Q: What does MACE-MPA-0 (machine-learned potential) give for orthorhombic TaNb3Se16I2 [#23]?
A: The atomic volume is 28.7 Å³ per atom.

Task: estimate the PET-MAD-S 1.6 (machine-learned potential) result for open-framework Si (Si24) [Cmcm].
Answer: atomic volume 21.8 Å³ per atom
In the lab, Si (Fd-3m) shows a volume of 20.02 Å³/atom (diffraction).

Task: estimate the r²SCAN result for CuInSnO4 [Imma].
Answer: atomic volume 12.8 Å³ per atom

Task: estimate the BLYP+D3(BJ) result for In2SeS [R3m].
Answer: atomic volume 28.1 Å³ per atom

Q: What does SevenNet-l3i5+D3(BJ) (machine-learned potential) give for GeSiO4 [C2]?
A: The atomic volume is 15.3 Å³ per atom.

Task: estimate the MACE-MPA-0 (machine-learned potential) result for tetragonal In2Te5 [#87].
Answer: atomic volume 36.8 Å³ per atom
Experimentally, In2Te5 (C2/c) has a volume of 35.19 Å³/atom (diffraction).

Q: What does r2SCAN+D3(BJ) give for orthorhombic Mo3VS8 [#25]?
A: The atomic volume is 17.6 Å³ per atom.

Task: estimate the EAM (force field) result for hexagonal MgAu2Al [#194].
Answer: atomic volume 19.3 Å³ per atom

Q: What does PBE give for orthorhombic CoNi3B2 [#42]?
A: The atomic volume is 8.7 Å³ per atom.

Task: estimate the EAM (force field) result for tetragonal AgAu [#123].
Answer: atomic volume 16.8 Å³ per atom

Task: estimate the PBE result for orthorhombic Mg3ZnS3Se [#38].
Answer: atomic volume 23.2 Å³ per atom

Q: What does SevenNet-l3i5+D3(BJ) (machine-learned potential) give for monoclinic InGaSe2 [#6]?
A: The atomic volume is 27.0 Å³ per atom.